GaAlSbBi [Pmm2, orthorhombic] by PET-MAD-S 1.6 (machine-learned potential) -> volume 31 Å³/atom
Al2B2N3As [Pmm2, orthorhombic], 4 GPa by rVV10 -> volume 13 Å³/atom
Lu3Mn2C6 [P63/m] by DFT (PBE) -> volume 12 Å³/atom
SiAl2 [P-3m1, trigonal] by DFT (PBEsol) -> volume 16 Å³/atom
CaMgNH [I41md, tetragonal] by DFT-LDA -> volume 13 Å³/atom
PdAuAg6 [P4/mmm], -3% uniaxial strain along [001] by SevenNet-0 (machine-learned potential) -> volume 18 Å³/atom
AgInSeS [I212121, orthorhombic], +1% (010) biaxial strain by PET-MAD-S 1.6+D3(BJ) (machine-learned potential) -> volume 26 Å³/atom
PbBi2Te4 [I-4m2, tetragonal], 3 GPa by DFT-LDA -> volume 32 Å³/atom
Ta2O5 [Cmmm], +3% uniaxial strain along [001] by DFT-LDA -> volume 14 Å³/atom; vs measured: unstrained Ta2O5 (Pmmm): volume = 12.73 Å³/atom (diffraction)
SrGaSO2 [P4/mmm, tetragonal] by DFT (PBE) -> volume 16 Å³/atom
zinc-blende ZnS [F-43m, cubic], +1.5% (001) biaxial strain by BLYP -> volume 22 Å³/atom; vs measured: unstrained ZnS (F-43m): volume = 19.84 Å³/atom (diffraction)
Ge2Si3C5 [P3m1, trigonal], -3% (0001) biaxial strain by PET-OMat-S (machine-learned potential) -> volume 11 Å³/atom
ZrI4 [C2/c, monoclinic] by PBE+D3(BJ) -> volume 39 Å³/atom
GaAl3O6 [R-3, rhombohedral] by SevenNet-l3i5 (machine-learned potential) -> volume 10 Å³/atom
Sr2NCl [R-3m], +2% biaxial strain in the (0001) plane by DFT (PBEsol) -> volume 23 Å³/atom; vs measured: unstrained Sr2NCl (R-3m): volume = 22.81 Å³/atom (diffraction)
tetragonal PbTiO3 [P4mm, tetragonal] by DFT (PBEsol) (remark: doubtful: it relaxed to a cell whose proportions differ from the given one's by over 8%) -> volume 13 Å³/atom; vs measured: volume = 12.67 Å³/atom (158 K, diffraction)